{"compound": "PdAgAl4", "space_group": "P4/mmm", "method": "r²SCAN", "volume [Å^3/atom]": 17.8}
{"compound": "(SCl2)(I2)", "space_group": "C2/c", "method": "rev-vdW-DF2", "volume [Å^3/atom]": 34.1}
{"compound": "KTi4S8", "space_group": "I4/m", "method": "r2SCAN+rVV10", "volume [Å^3/atom]": 20.1}
{"compound": "La₂CoBe₃", "space_group": "#25", "method": "r2SCAN+rVV10", "volume [Å^3/atom]": 18.8}
{"compound": "TlGe₂SbSe₆", "space_group": "#1", "method": "r2SCAN+rVV10", "volume [Å^3/atom]": 28.9}
{"compound": "TiCoNiBe3", "space_group": "P-6m2", "method": "r²SCAN", "volume [Å^3/atom]": 10.2}
{"compound": "Li₂MgCl₄", "space_group": "#33", "method": "r²SCAN", "volume [Å^3/atom]": 24.0}
{"compound": "CaBeF4", "space_group": "I41/amd", "method": "r²SCAN", "volume [Å^3/atom]": 12.0}
{"compound": "Ba₂BiBr", "space_group": "#166", "method": "r2SCAN+rVV10", "volume [Å^3/atom]": 42.3}
{"compound": "ThCu₂P₂", "space_group": "#164", "method": "r²SCAN", "volume [Å^3/atom]": 18.1, "experimental value": "volume = 18.18 Å³/atom (diffraction)"}
{"compound": "Cu4Be3Al", "space_group": "Im-3m", "method": "r²SCAN", "volume [Å^3/atom]": 10.5}
{"compound": "Li5Sn2", "space_group": "R-3m", "method": "r²SCAN", "volume [Å^3/atom]": 18.0, "experimental value": "volume = 18.37 Å³/atom (diffraction)"}
{"compound": "SrPd₃H₂", "space_group": "#166", "method": "r²SCAN", "volume [Å^3/atom]": 14.2}
{"compound": "KSi₂P₃", "space_group": "#15", "method": "r2SCAN+rVV10", "volume [Å^3/atom]": 22.3, "experimental value": "volume = 22.44 Å³/atom (296 K, diffraction)"}
{"compound": "La₄C₃", "space_group": "#220", "method": "HSE06", "volume [Å^3/atom]": 22.0}
{"compound": "GaSn₂TaO₆", "space_group": "#146", "method": "HSE06", "volume [Å^3/atom]": 17.8}
{"compound": "IBr₃Cl₂", "space_group": "#15", "method": "rev-vdW-DF2", "volume [Å^3/atom]": 35.0}
{"compound": "CsTa(BO₃)₂", "space_group": "#166", "method": "r²SCAN", "volume [Å^3/atom]": 14.3, "experimental value": "CsTa(BO3)2 (Pmn21): volume = 14.41 Å³/atom (diffraction)"}
{"compound": "InTeI", "space_group": "#58", "method": "HSE06+D3", "volume [Å^3/atom]": 36.0, "experimental value": "InTeI (P21/c): volume = 38.96 Å³/atom (diffraction)"}
{"compound": "Y₄Ir₃Cl₂", "space_group": "#139", "method": "r2SCAN+rVV10", "volume [Å^3/atom]": 20.8}
{"compound": "CsKI₂F₄", "space_group": "#12", "method": "r2SCAN+rVV10", "volume [Å^3/atom]": 25.2}
{"compound": "LiCu₃S₂", "space_group": "#224", "method": "r²SCAN", "volume [Å^3/atom]": 14.1}
{"compound": "Zr₂Re₁₂P₇", "space_group": "#174", "method": "GGA-PBEsol", "volume [Å^3/atom]": 14.3}
{"compound": "CsTa₃Te₃", "space_group": "#176", "method": "r2SCAN+rVV10", "volume [Å^3/atom]": 30.5}